Calculated properties

We ran r2SCAN meta-GGA on AuAlS2 (C2/c) (-0.75% biaxial strain in the (001) plane) and found that its volume per atom is 18.8 Å^3/atom. We ran GFN1-xTB (tight binding) on ordered In0.5Ga0.5N (R3m, rhombohedral) (under 16 GPa) and found that its volume per atom is 13.0 Å^3/atom. We ran WC on ordered Sc0.5In0.5N (R-3m, rhombohedral) (under 5 GPa) and found that its volume per atom is 11.7 Å^3/atom. When Be2ZnHgS4 (P-42m) is calculated with N12-SX, the volume per atom is 18.1 Å^3/atom. When InN (F-43m, cubic) (+2.4% axial strain in the [111] direction) is calculated with r2SCAN+D4, the volume per atom is 15.7 Å^3/atom. When unstrained InN (P63mc) is measured, the volume is 15.39 Å³/atom (diffraction). We ran optB88-vdW on 1T-NbTe2 (P-3m1) (at 2 GPa) and found that its volume per atom is 27.2 Å^3/atom. In the lab, NbTe2 (C2/m) at ambient pressure shows a volume of 26.20 Å³/atom (diffraction). We ran r2SCAN meta-GGA on stannite-type Cu2CdSnTe4 and found that its volume per atom is 30.2 Å^3/atom. We ran r2SCAN+SOC on V6Pd2CuAu (Amm2, orthorhombic) (-3% axial strain in the [001] direction) and found that its volume per atom is 13.7 Å^3/atom. When CsMg4PAs2 (P4/mmm, tetragonal) (under 1.5 GPa) is calculated with r2SCAN meta-GGA, the volume per atom is 25.2 Å^3/atom. When ordered InAs0.25P0.25Sb0.5 (I-4, tetragonal) is calculated with DFT (PBEsol), the volume per atom is 30.4 Å^3/atom. We ran SG4 on Cs2RbMg3H9 (R-3m, rhombohedral) (-2% axial strain in the [11-20] direction) and found that its volume per atom is 15.4 Å^3/atom. When In2CuGa3O6 (C2/m, monoclinic) (-3% (001) biaxial strain) is calculated with HSE06 hybrid DFT, the volume per atom is 11.6 Å^3/atom.